Simulation summary

monoclinic CdGe$_2$I$_6$ (space group #12) by HISS → calculated band gap E$_g$ 3.05 eV
tetragonal BiLiOSe (space group #129), -1.5% equibiaxial strain in (001) by r2SCAN+D3(BJ) → strain energy 4.181 meV atom⁻¹, avg. in-plane stress (+ = tension) -2.586 GPa
monoclinic NbSe$_8$Sn$_3$ (space group #10) by r2SCAN+D3(BJ) (remark: without LO-TO splitting) → maximum zone-center phonon frequency (no LO-TO splitting) 259 cm^-1
tetragonal AlV$_3$ (space group #123) by r2SCAN meta-GGA → intrinsic resistivity at 300 K 35.6 μΩ-cm
rhombohedral BIn$_4$NP$_4$ (space group #160) by r2SCAN meta-GGA (remark: without LO-TO splitting) → maximum zone-center phonon frequency (no LO-TO splitting) 710 cm^-1
tetragonal AuMnNbTi (space group #99) by r2SCAN meta-GGA → density of electronic states g(E) within roughly 0.2 eV on either side of the Fermi level 0.697 states/eV per atom, avg. Fermi velocity v$_F$ 3.585 10⁵ m/s, electron spin polarization in an energy window around E$_F$ -29.98 %, maximum local spin moment 3.644 Bohr magnetons
hexagonal BaMg$_3$Se$_4$ (space group #194) by DFT (PBEsol) (remark: doubtful) → average electron effective mass 0.65 m₀
rhombohedral CdMg$_2$O$_4$Zn (space group #160) by r2SCAN meta-GGA → ΔH$_f$ -2.14 eV/atom
Ga4P3Sb (space group I-42m) by DFT (PBEsol) → calculated band gap E$_g$ 0.82 eV
trigonal Mn$_2$Sb$_2$Sr (space group #164), -2% equibiaxial strain in (0001) by DFT (PBEsol) (remark: not the ground state) → volume per atom 24.2 Å³ per atom
Mo4S7Se (space group Cm) by rev-vdW-DF2 → hole conductivity effective mass (directional harmonic mean) 0.778 m₀
tetragonal Ni$_2$Si$_2$V (space group #139) by TPSS → density of electronic states g(E) within roughly 0.2 eV on either side of the Fermi level 0.390 states/eV per atom, electron spin polarization in an energy window around E$_F$ -44.95 %, maximum local spin moment 0.869 Bohr magnetons
orthorhombic BrCl$_3$Cs$_2$I$_2$Pb$_2$ (space group #38) by r2SCAN meta-GGA → ΔH$_f$ -1.60 eV/atom
monoclinic BaNb$_2$O$_6$ (space group #12) by DD-PBE0+SOC → calculated direct band gap 5.965 eV [lab value: BaNb2O6 (C2221): band gap 3.77 eV (powder, diffuse reflectance)]
monoclinic InLuNb$_2$O$_8$ (space group #8) by r2SCAN+D3(BJ)-ATM → hole conductivity effective mass (directional harmonic mean) 3.297 m₀
LaAuSn (space group F-43m) by r2SCAN meta-GGA → volume per atom 28.2 Å³ per atom
cubic GaGeLa$_2$ (space group #225) by HSE06 hybrid DFT → volume per atom 26.7 Å³ per atom
Ta2Ni4Al3Ga3 (space group I4/mmm) by BEEF-vdW → ΔH$_f$ -0.40 eV/atom
Ag2CaSnCl6 (space group R3) by revTPSS (remark: doubtful) → hole conductivity effective mass (directional harmonic mean) 1.657 m₀
Al7As2Sb5 (space group R3m), +2% uniaxial strain along [11-20], other dimensions held by HSE06 hybrid DFT → mean distance to the closest neighbouring atom 2.588 Å, smallest first-neighbour distance of arsenic 2.478 Å, distance from arsenic to the furthest atom in its first coordination sphere 2.599 Å
monoclinic In$_2$Sc$_3$Te$_6$Tl (space group #12) by PET-OMat-S (machine-learned potential) → shear modulus (VRH average) 20.54 GPa, Hill Young's modulus E$_H$ 50.83 GPa, Γ-point frequency of the computational cell's topmost phonon branch 227.5 cm^-1, mixing enthalpy with respect to R$\bar{3}$m ScInTe$_2$ and R$\bar{3}$m ScTlTe$_2$ 0.985 meV atom⁻¹, Poisson's ratio ν$_H$ in the Hill approximation 0.237, isotropic aggregate V$_P$ 3.190 km s⁻¹
ordered Al₀.₅Ga₀.₅OCl (space group Pmm2) by r2SCAN+rVV10 (remark: doubtful) → hole conductivity effective mass (directional harmonic mean) 1.947 m₀
alpha-O, at 6 GPa by DFT-LDA → total magnetic moment per atom 1.00 μB/atom
orthorhombic BeCd$_2$O$_3$ (space group #44) by r2SCAN+rVV10 → calculated band gap E$_g$ 0.89 eV